Formula & Space group & System & Method & Remark & Volume [Å³ per atom] & experimental value \\
\hline
tetragonal Sc2PdRh & P4/mmm & - & PET-OMat-S (machine-learned potential) & - & 17.6 & - \\
monoclinic MnAlB & C2/m & biaxially strained by +3.6% in the (001) plane & DFT-PBEsol & - & 10.6 & - \\
XeF4 & I4/m & at 8 GPa & PET-OMAD-S+D3(BJ) (machine-learned potential) & - & 12.5 & - \\
tetragonal PtCu3 & P4/nmm & - & PET-MAD-S 1.6 (machine-learned potential) & - & 12.5 & - \\
tetragonal ZrTiPd2Si2 & I-4 & - & PET-OMat-S (machine-learned potential) & - & 18.5 & - \\
HfTi3MoC5 & R3m & - & OFR2 & - & 10.6 & - \\
monoclinic Hf2S3Te & C2/m & under uniaxial strain of -1% in the [010] direction & rev-vdW-DF2 & - & 24.0 & - \\
orthorhombic C7H13Cl2N & P212121 & under 0.5 GPa pressure & HSE06+D3(BJ) & doubtful: the cell isn't fully relaxed & 8.9 & C7H13Cl2N (P212121) at ambient pressure: volume = 9.96 Å³/atom (293 K, diffraction) \\
rhombohedral KRhSe2 & R-3m & under uniaxial strain of -2% in the [0001] direction & PET-OMAD-S (machine-learned potential) & - & 21.9 & - \\
triclinic C22H19NOSe & P1 & - & rVV10 & - & 10.0 & volume = 10.32 Å³/atom (100 K, diffraction) \\
Hg2GePbP4 & I-4 & - & DFT-r2SCAN & - & 24.7 & - \\
tetragonal La2Pd4Al3Si & P-4m2 & biaxially strained by +1.6% in the (100) plane & DFT-HSE06 & - & 19.6 & - \\
tetragonal Ca3BeN2O & P4/mmm & - & MACE-MPA-0 (machine-learned potential) & - & 14.6 & - \\
Cs3TaSe4 & I-42m & at 1.5 GPa & DFT-HSE06 & - & 46.7 & - \\
monoclinic Co3Ni5B8 & Cm & - & DFT-r2SCAN & - & 7.8 & - \\
D022 Mn3Ga & I4/mmm & - & DFT-r2SCAN & not the ground state; doubtful & 12.9 & - \\
VNiGe & P4/nmm & - & DFT-PBEsol & - & 12.8 & - \\
Be2CuScTe4 & C2 & - & DFT-PBEsol & - & 25.6 & - \\
orthorhombic Ta3Ru3AgAl & Pmm2 & - & DFT-HSE06 & - & 15.6 & - \\
trigonal MgPb5Se2Te4 & P3m1 & - & DFT-PBEsol & - & 37.5 & - \\
triclinic C12H16Cl4N2O6Pt & P-1 & under 8 GPa pressure & r2SCAN+D3(BJ) & - & 8.6 & C12H16Cl4N2O6Pt (P-1) at ambient pressure: volume = 11.36 Å³/atom (173 K, diffraction) \\
triclinic C3H3N7S3 & P-1 & under 3 GPa pressure & r2SCAN+D3(BJ) & - & 11.7 & - \\
orthorhombic MgHg3Se4 & Pmm2 & - & SevenNet-l3i5 (machine-learned potential) & - & 30.0 & - \\
trigonal Ca2ZnS3 & P-3m1 & - & DFT-r2SCAN & - & 20.7 & - \\